monoclinic In₆P₅As in Cm, monoclinic, -1% [001] uniaxial strain by PBEsol -> volume 25.6 Å3/atom
Ba4Ti3O10 in Cmce, -1.5% uniaxial strain along [010] by rigid-ion Morse (force field) -> volume 13.7 Å3/atom
sulvanite copper niobium sulfide by PBEsol (remark: without LO-TO splitting) -> top zone-centre optical mode 431 cm^-1 [experimental value: highest zone-centre phonon = 440 cm⁻¹ (infrared reflectivity)]
cubic Laves phase Ni₂La, biaxial ε∥ = -4.5%, (001) plane by r2SCAN -> calculated Eg 0.00 eV [experimental value: unstrained Ni2La (phase not stated): band gap = 0 eV (a metal, no gap)]
rhombohedral NiNa₂O₆ in R-3, rhombohedral, at the lattice parameters of Na₂PdO₆ by PBEsol -> electronic density of states near the Fermi level (within about 0.2 eV) 0.691 states/eV per atom, degree of spin polarisation around EF -64.68 %, maximum spin magnetic moment on a single atom 0.724 μ_B
In2AlAs2Sb in P3m1, at 2 GPa by PBEsol -> wavenumber of the lowest-lying optical phonon at the Brillouin zone centre (negative if imaginary) 27.96 cm^-1
cubic BiAlNb₆ in Pm-3, cubic by PBEsol -> volume 17.9 Å3/atom
orthorhombic Hg₃CdSeTe₃ in Pmm2, orthorhombic by PBEsol -> ΔEf -0.22 eV per atom
trigonal AlGa₂N₃ in P3m1, trigonal by PBE -> CBM effective mass 0.21 m₀
monoclinic Co₂GeSi in P2₁, monoclinic, -1.2% [001] uniaxial strain by PBEsol -> elastic strain energy 1.315 meV per atom, uniaxial stress (tension positive) -3.164 GPa
Na2Ba6BiSbO12 in R-3 by MACE-MPA-0+D3(BJ) (machine-learned potential) -> volume 17.2 Å3/atom
HfSnS2Se2 in Pm, at 2 GPa by PBE+D3(BJ) -> volume 22.5 Å3/atom
Cd3Zn3S5Se in P3m1 by Stillinger-Weber (force field) -> second-order elastic constant C44 33.15 GPa
tetragonal ZrAl₂SrO₆ in I-42m, tetragonal, at the lattice parameters of BaAl₂ZrO₆ by PBE -> calculated Eg 2.87 eV
monoclinic SiGe in P2₁/m, monoclinic by r2SCAN (remark: without LO-TO splitting) -> top zone-centre optical mode 493 cm^-1 [experimental value: Si0.5Ge0.5 (diamond-type random alloy, Fd-3m): highest zone-centre phonon = 490 cm⁻¹ (film, 300 K, Raman scattering)]
hexagonal Sn₂SSe₃ in P-6m2, hexagonal by PBE (remark: doubtful: it includes the strain energy of another functional's geometry) -> ΔEf -0.12 eV per atom
rock-salt CaS in Fm-3m, +2.4% biaxial strain in the (111) plane, other dimensions held by PBE -> mean distance to the closest neighbouring atom 2.901 Å, shortest S–neighbor distance in the first coordination shell 2.901 Å, largest S–ligand distance in the first coordination shell 2.901 Å
trigonal GaInPSb in P3m1, trigonal by PBEsol -> lattice parameter a 4.217 Å, cell parameter along the c axis 14.01 Å, density 5.191 g cm⁻³, mean distance to the closest neighbouring atom 2.539 Å
hexagonal gallium mononitride, biaxial ε∥ = -1%, (0001) plane by GFN1-xTB (tight binding) -> volume 12.8 Å3/atom [experimental value: unstrained GaN (P63mc): volume = 11.52 Å³/atom (diffraction)]
cubic AlMoWCu in F-43m, cubic by PBE -> bulk modulus K 192 GPa
Cu3PdN in Pm-3m by r2SCAN -> volume 11.4 Å3/atom
α-Sn2P2O7 in P21/c, +1.5% biaxial strain in the (001) plane by PBEsol -> volume 15.5 Å3/atom [experimental value: unstrained Sn2P2O7 (P-1): volume = 15.19 Å³/atom (293 K, diffraction)]
monoclinic K₂S₂O₄ClF in Pm, monoclinic by HSE06@PBE -> calculated lowest direct band-gap energy E_dir 2.807 eV
h-boron nitride in P6₃/mmc, hexagonal, +1% [1-100] uniaxial strain by rev-vdW-DF2 -> elastic strain energy 2.239 meV per atom, uniaxial stress (tension positive) 8.242 GPa
Ag2TeO3 in C2/m by PBE -> CBM effective mass 0.84 m₀
orthorhombic PtTiSi₂ in Pmn2₁, orthorhombic, biaxial ε∥ = -1%, (100) plane by PBE -> largest Ti–ligand distance in the first coordination shell 3.104 Å, strain perpendicular to the (100) plane 1.153 %
monoclinic rhodium monosilicide in P2₁/c, monoclinic, -3.6% [001] uniaxial strain by PBEsol (remark: doubtful: the average over energy may be far from the value at the Fermi level itself, and can even change the other way) -> electronic density of states near the Fermi level (within about 0.2 eV) 0.080 states/eV per atom
3R-MoSSe in R3m, rhombohedral, +3% [11-20] uniaxial strain by GW (G0W0 from PBE) -> calculated Eg 0.97 eV [experimental value: MoSSe (P3m1): band gap = 1.96 eV (film, 1 layer, 13 K, scanning tunnelling spectroscopy)]
monoclinic Nb₃Sc in P2/m, monoclinic, -3% [100] uniaxial strain by PBE -> volume 19.1 Å3/atom
orthorhombic IrTaO₄ in Pmmm, orthorhombic by r2SCAN -> volume 11.4 Å3/atom
TaFeSe₄, two-dimensional (2D) nanosheet, uniaxial ε = +2.4% along the shortest lattice translation by PBEsol -> electronic density of states near the Fermi level (within about 0.2 eV) 0.297 states/eV per atom
tetragonal AlGa₂PAs₂ in I-4m2, tetragonal, +0.75% [100] uniaxial strain by PBEsol -> calculated lowest direct band-gap energy E_dir 1.221 eV